We ran SevenNet-0 (machine-learned potential) on ordered ZnGa0.5Al1.5O4 (R-3m, #166) (remark: without LO-TO splitting) and found that its highest-frequency Γ mode without LO–TO splitting is 710 cm⁻¹.
When GeTe (amorphous) is measured, the optical gap is 0.7 eV (298 K, Tauc extrapolation, optical absorption). We ran RPBE on GeTe (F-43m, #216) (remark: doubtful: the gap is so narrow that the bands may be crossed or inverted) and found that its calculated bandgap energy is 0.12 eV.
We ran SevenNet-0+D3(BJ) (machine-learned potential) on ordered Sr0.5Ca0.5ZrO3 (Imm2, #44) (remark: without LO-TO splitting) and found that its highest-frequency Γ mode without LO–TO splitting is 769 cm⁻¹.
When RbBa4Sb3O (I4/mcm, #140) is calculated with HSEsol, the calculated lowest direct bandgap is 1.664 eV.
When Cs2Te3 (cesium telluride) (Cmc2_1, #36) (+0.75% shear, axes [100] and [010]) is calculated with HSE06@PBE, the calculated lowest direct bandgap is 1.159 eV.
When rock-salt YSe is calculated with r2SCAN meta-GGA, the DOS(E_F) is 0.503 states/eV per atom and the average Fermi velocity is 8.445 10⁵ m/s.
When SnSe (Fm-3m) is measured, a = 6.02 Å (cF8). When SnSe (Pnma) is measured, the density is 6.179 g/cm³ (273 K). We ran rev-vdW-DF2 on NaCl-type SnSe and found that its a-axis length is 6.026 angstrom, its crystallographic density D_x is 6.000 g/cm3, its avg. NN distance r_NN is 3.013 angstrom, its shortest Sn nearest-neighbour distance is 3.013 angstrom and its largest Sn–ligand distance in the first coordination shell is 3.013 angstrom.
When BiRuFe2O6 (R3) is calculated with DFT (PBEsol) (remark: not the ground state; doubtful: the run may have ended in a false, metastable or unconverged electronic or spin state), the a-axis length is 5.262 angstrom, the length of lattice vector c is 13.87 angstrom, the crystallographic density D_x is 7.757 g/cm3, the avg. NN distance r_NN is 1.986 angstrom, the shortest O nearest-neighbour distance is 1.938 angstrom and the largest O–ligand distance in the first coordination shell is 2.275 angstrom.
Experimentally, Bi2O3 (alpha, monoclinic, P21/c) has a = 5.849, b = 8.164, c = 7.504 Å (300 K, synchrotron powder XRD, on the paper's own axes). Experimentally, unstrained Bi2O3 (bismite, P21/c) has a density of 9 g/cm³. When alpha-Bi2O3 (P21/c) (+3% biaxial strain in the (010) plane) is calculated with r2SCAN meta-GGA, the a-axis length is 6.057 angstrom, the lattice parameter b is 7.937 angstrom, the length of lattice vector c is 7.722 angstrom, the crystallographic density D_x is 9.042 g/cm3, the avg. NN distance r_NN is 2.154 angstrom and the shortest O nearest-neighbour distance is 2.136 angstrom.
We ran DFT (PBEsol) on KInClBr (P4mm) and found that its crystallographic density D_x is 3.980 g/cm3, its avg. NN distance r_NN is 3.254 angstrom, its a-axis length is 3.817 angstrom, its length of lattice vector c is 7.710 angstrom and its avg. NN distance at the K site (14 neighbors) is 3.529 angstrom.
We ran rev-vdW-DF2 on BePbSSe (P3m1, #156) and found that its a-axis length is 3.784 angstrom, its length of lattice vector c is 7.827 angstrom, its crystallographic density D_x is 5.599 g/cm3 and its avg. NN distance r_NN is 2.338 angstrom.
When rock-salt CdS (Fm-3m) is calculated with DFT (PBE), the energy difference ΔE with respect to the zincblende phase is 135.3 meV atom⁻¹.
We ran PBE+U on Sr5Ni2V3O14 (strontium nickel vanadium oxide) (P-3m1, #164) and found that its largest atomic spin magnetic moment is 1.760 μB.
When Mg2SnSiO6 (R3) is calculated with SevenNet-0 (machine-learned potential), the formation energy is -2.38 eV per atom.
Experiment gives CrSi2 (P6222) at ambient pressure a band gap of 0.3 eV (approximate). We ran rSCAN on hexagonal CrSi2 (at 4.5 GPa) and found that its calculated bandgap energy is 0.56 eV.
We ran PET-OMat-S (machine-learned potential) on ordered Ga0.6In0.4N (R-3m, #166) and found that its formation energy is 0.13 eV per atom.
We ran DFT (PBE) on Al2NP (Ima2) (remark: doubtful: it includes the strain energy of another functional's geometry) and found that its ΔE relative to the R3m configuration is -26.59 meV atom⁻¹.
We ran DFT (PBE) on MnFeGa2F10 (manganese iron gallium fluoride) (C2/m, #12) ((001) in-plane biaxial strain of -3%) and found that its largest atomic spin magnetic moment is 4.079 μB and its mean in-plane normal stress in the tension-positive convention is -3.717 GPa.
We ran DFT (PBE) on Mg6ZnS7 (magnesium zinc sulfide) (R-3m, #166) ([0001] axis strained uniaxially by -0.75%) and found that its a-axis length is 3.689 angstrom, its length of lattice vector c is 62.60 angstrom, its crystallographic density D_x is 2.941 g/cm3, its avg. NN distance r_NN is 2.596 angstrom, its shortest Mg nearest-neighbour distance is 2.603 angstrom and its largest Mg–ligand distance in the first coordination shell is 2.612 angstrom.
When Y3In2N5 (yttrium indium nitride) (R-3m, #166) is calculated with MACE-MPA-0 (machine-learned potential) (remark: without LO-TO splitting), the highest-frequency Γ mode without LO–TO splitting is 499 cm⁻¹.
We ran MACE-MPA-0+D3(BJ) (machine-learned potential) on Y2Hf2O7 pyrochlore ((001) in-plane biaxial strain of -2%) and found that its average volume per atom is 12.7 Å³/atom.
When Cd2SbI (P-6m2, #187) (at 0.5 GPa) is calculated with r2SCAN meta-GGA, the average volume per atom is 30.2 Å³/atom.
We ran DFT (PBE) on LuAl3O6 (lutetium aluminum oxide) (R3, #146) (in the GaAl3O6 lattice) and found that its calculated lowest direct bandgap is 5.679 eV.
When monoclinic GaAlO3 (C2/m) (-0.8% uniaxial strain along [100]) is calculated with DFT (PBEsol), the a-axis length is 12.01 angstrom, the lattice parameter b is 3.003 angstrom, the length of lattice vector c is 5.728 angstrom, the crystallographic density D_x is 4.785 g/cm3, the avg. NN distance r_NN is 1.808 angstrom and the shortest O nearest-neighbour distance is 1.765 angstrom.
When KAgCl2 (potassium silver chloride) (P4/mmm, #123) is calculated with DFT (PBEsol), the formation energy is -1.13 eV per atom.
We ran MACE-MPA-0 (machine-learned potential) on the Ta-W-Cr compound TaW2Cr2 (I4/mmm, #139) and found that its average volume per atom is 14.9 Å³/atom.
We ran DFT (PBEsol) on Mn2PAs (Pmn21) (-3% biaxial strain in the (001) plane) and found that its net magnetic moment μ is 0.69 μ_B/atom.
When an atomically thin sheet of ordered AlTe0.25Se0.5S0.25 is calculated with PET-OMAD-S+D3(BJ) (machine-learned potential) (remark: without LO-TO splitting), the highest-frequency Γ mode without LO–TO splitting is 455 cm⁻¹.
We ran PET-OMAD-S (machine-learned potential) on ordered Ga0.75Al0.25As (R3m, #160) and found that its average volume per atom is 22.8 Å³/atom.
When LiAgSe (P4/nmm) (+2% biaxial strain in the (001) plane) is calculated with DFT (PBEsol), the (001) out-of-plane strain is -1.691 %.
Experiment gives GaP (F-43m) a band gap of 2.24 eV (p-type). We ran GW (G0W0 from PBE) on zinc-blende GaP (F-43m) and found that its calculated bandgap energy is 2.19 eV.
When In2CS (R3m, #160) is calculated with r2SCAN+rVV10, the average volume per atom is 20.7 Å³/atom.